## NbSiC2 (P-4m2, tetragonal)
rSCAN results
calculated band gap E_g: 0.00 eV

## rock-salt SrS (Fm-3m), +1.5% biaxial strain in the (001) plane, other dimensions held
PBE+D3(BJ) results
calculated band gap E_g: 2.51 eV
experiment: unstrained SrS (Fm-3m): band gap 4.1 eV (298 K)

## GaAlN2 (P4/mmm, tetragonal)
LDA (VWN) results
calculated band gap E_g: 0.91 eV

## Hg2S (Pn-3m)
GGA-PBEsol results
calculated band gap E_g: 0.00 eV

## wurtzite indium mononitride (P63mc, hexagonal), uniaxial strain ∥ [0001]: -0.5%
GGA-PBEsol results
calculated band gap E_g: 0.00 eV
experiment: unstrained InN (wurtzite, P63mc): band gap 0.7 eV (298 K, approximate)

## lanthanum(III) iodide (Fm-3m, cubic)
HSE results
calculated band gap E_g: 1.86 eV
experiment: LaI3 (Cmcm): band gap 3.3 eV

## Al4AsBi3 (P-4m2), on the lattice of Al4AsSb3
PBE0 results
calculated band gap E_g: 1.54 eV

## AgAl3 (Pm-3m, cubic)
rev-vdW-DF2 results
calculated band gap E_g: 0.00 eV

## carborundum (P3m1, trigonal), biaxial ε_∥ = -0.75%, (0001) plane
GW (G₀W₀@PBE) results
calculated band gap E_g: 1.18 eV
experiment: unstrained SiC (6H): band gap 3.0 eV (approximate value)

## rutile SnO2 (P42/mnm), -1.5% biaxial strain in the (001) plane
HSE06@PBE results
calculated band gap E_g: 2.91 eV
experiment: unstrained SnO2 (rutile, P42/mnm): band gap 3.8 eV (powder, UV-vis-NIR diffuse reflectance)

## magnesium germanium nitride (P3m1, trigonal), biaxial ε_∥ = +1.5%, (0001) plane
PBE+D3 results
calculated band gap E_g: 0.00 eV
experiment: MgGeN2 (Pna21): band gap 4.28 eV (film, optical transmittance)

## AuCu3-type YIn3, biaxial ε_∥ = -0.5%, (001) plane
DFT-LDA results
calculated band gap E_g: 0.00 eV
experiment: unstrained YIn3 (L1_2, Pm-3m): band gap 0 eV (a metal, no gap)

## HfNbC2 (P-3m1, trigonal)
GGA-PBEsol results
calculated band gap E_g: 0.00 eV

## Ag4BrCl3 (Pm-3m, cubic)
GFN1-xTB (tight binding) results
calculated band gap E_g: 1.64 eV

## B2 RhGa
optB88-vdW results
calculated band gap E_g: 0.00 eV

## MgZn3Te4 (I-42m, tetragonal)
HSE06@PBE results
calculated band gap E_g: 2.33 eV
experiment: MgZn3Te4 (alloy, F-43m): band gap 2.4 eV (UV-vis-NIR transmittance)

## InAl3As4 (R3m, rhombohedral)
DFT-LDA results
calculated band gap E_g: 0.93 eV

## Pb2SnS2Se (P-3m1, trigonal)
SCAN results
remark: doubtful: the gap is so narrow that the bands may be crossed or inverted
calculated band gap E_g: 0.11 eV

## B11 ZrAg, +3.6% axial strain along [110] at fixed cross-section
LDA (VWN) results
calculated band gap E_g: 0.00 eV

## Al4PSb3 (R3m, rhombohedral), lattice fixed to that of Al4PAs3
GGA-PBEsol results
calculated band gap E_g: 0.00 eV

## cadmium monosulfide (P63/mmc, hexagonal)
PBE0 results
calculated band gap E_g: 2.46 eV
experiment: CdS (phase not stated): band gap 2.5 eV (macroscopic crystal)

## brucite MgH2O2 (P-3m1), -1% uniaxial strain along [11-20]
HSE results
calculated band gap E_g: 6.42 eV

## cubic perovskite cesium cadmium tribromide
SCAN results
calculated band gap E_g: 1.33 eV
experiment: CsCdBr3 (P63/mmc): optical gap 4.1 eV (experimental value quoted from earlier work)

## TiSi3C4 (P-4m2), +2% biaxial strain in the (001) plane, other dimensions held
HSEsol results
calculated band gap E_g: 1.88 eV

## TaRhCoAl (P4mm, tetragonal)
WC results
calculated band gap E_g: 0.00 eV

## TiTaMo2 (Fm-3m, cubic)
r2SCAN+SOC results
calculated band gap E_g: 0.00 eV

## rock-salt rubidium chloride, pressure: 1 GPa
AM05+SOC results
calculated band gap E_g: 5.24 eV
experiment: RbCl (NaCl type, Fm-3m) at ambient pressure: band gap 8.2 eV

## hexagonal diamond elemental silicon (P63/mmc, hexagonal), pressure: 8 GPa
HSE results
calculated band gap E_g: 0.82 eV
experiment: Si (4-layer polytype, P63/mmc) at ambient pressure: band gap 1.2 eV (optical transmission)

## antifluorite dilithium sulfide (Fm-3m, cubic)
GGA-PBEsol results
calculated band gap E_g: 3.20 eV

## hcp lutecium
r²SCAN results
calculated band gap E_g: 0.00 eV
experiment: band gap 0 eV (a metal, no gap)

## ScAlN2 (R-3m, rhombohedral), (0001) biaxial strain, ε_∥ = -2.4%, ε_⊥ = 0
GGA-PBEsol results
calculated band gap E_g: 0.64 eV

## AlBN2 (P3m1)
GW (G₀W₀@PBE) results
calculated band gap E_g: 5.55 eV